DFT results

Compound  Symmetry  System  experiment  Functional  Result
α-MoB  -  at 2 GPa  MoB (α, I41/amd) at ambient pressure: band gap = 0 eV (metallic, no gap)  DFT-HSE06  calculated band gap Eg 0.00 eV
ordered SrSi0.5Ge0.5H6  #166  +2.4% biaxial strain in the (0001) plane  -  SOGGA  average electron effective mass 0.30 mₑ
4Hc-TaSe2  -  -0.5% biaxial strain in the (0001) plane  unstrained TaSe2 (P63mc): volume = 21.75 Å³/atom (diffraction)  r2SCAN+D3(BJ)  V/N 21.9 Å3/atom
Cu2ZnPbS2Se2  Fmm2  -  -  DFT-r2SCAN  density 5.803 g/cm3; average nearest-neighbour interatomic distance 2.373 Å; lattice parameter a 7.969 Å; b-axis length 7.991 Å; lattice constant c 11.18 Å; mean distance d_avg of the 4 nearest atoms from the Pb site 2.669 Å
Cd2Zn3Se3Te2  R3m  -  -  SevenNet-0 (machine-learned potential)  bulk modulus B 44 GPa
Hf11Ru  Immm  on the lattice of Nb11Ru  -  DFT-r2SCAN  electronic DOS in a window of about ±0.4 eV centered on the Fermi energy 0.972 states/eV per atom
Au4MnGa  Cmmm  -  -  HSE12  electronic DOS in a window of about ±0.2 eV centered on the Fermi energy 0.218 states/eV per atom; spin polarization around the Fermi energy -9.54 %; largest local magnetic moment (spin contribution) 4.523 μB
InBa2SbP  #11  at 0.5 GPa  -  DFT-HSE06  electronic DOS in a window of about ±0.2 eV centered on the Fermi energy 0.336 states/eV per atom